* BaSrSc2Te6 [Cm]: PET-OMat-S (machine-learned potential) volume 38.4 Å³/atom
* GaSb [R-3m]: PET-OMAD-S (machine-learned potential) shear modulus (Hill average) 23.37 GPa, Young's modulus (Hill average) 60.01 GPa, energy relative to the zinc blende structure 72.49 meV/atom, Poisson's ratio (Hill average) 0.284, Vickers hardness (empirical estimate) 3.529 GPa, longitudinal speed of sound in a polycrystal 3.743 km/s [experiment: GaSb (F-43m): shear modulus 34.2 GPa (isotropic average of measured elastic constants), microindentation hardness 4.48 GPa, longitudinal speed of sound 4.26 km/s (298 K); GaSb (cubic, F-43m): Young's modulus 76 GPa (298 K); GaSb (sphalerite, F-43m): Poisson's ratio 0.3]
* CaMgO2 [P3121]: hybrid DFT (HSE06) calculated band gap 5.08 eV
* TiAs [P6_3/mmc], uniaxially strained by +4.5% along [11-20]: LAK volume 18.1 Å³/atom
* CdSbO2F [P2_1/m]: DFT-LDA volume 14.9 Å³/atom
* RhPt2Zn [P4/mmm]: DFT-LDA density of states within about 0.2 eV of the Fermi level 0.763 states/eV per atom, mean Fermi velocity 4.410 10⁵ m/s
* Cs2TeCl2Br4 [I4/mmm]: DFT (PBEsol) electron effective mass 0.45 m_e
* Cd3MnSe4 [R3m]: DFT (PBEsol) (remark: not the ground state) formation energy -0.47 eV/atom
* MgHg2ZnTe4 [P3m1]: DFT (r2SCAN) calculated band gap 0.47 eV
* BaLaNi2P2 [P-3m1], cell parameters taken from BaLaNi2As2: hybrid DFT (HSE06) density of states within about 0.2 eV of the Fermi level 0.263 states/eV per atom
* In2Ga5Sb7 [R3m]: AM05 calculated band gap 0.00 eV
* AgNaSn2Cl6 [R3]: SevenNet-0 (machine-learned potential) (remark: without LO-TO splitting) highest zone-center phonon 256 cm-1